In the lab, VMoO5 (P4/n) shows an ordered moment of 0.41 μB (for V, 2 K, neutron powder diffraction). r2SCAN+rVV10 gives VMoO5 (vanadium molybdenum oxide) (space group P4/n, no. 85) a maximum site-projected spin moment of 0.961 Bohr magnetons.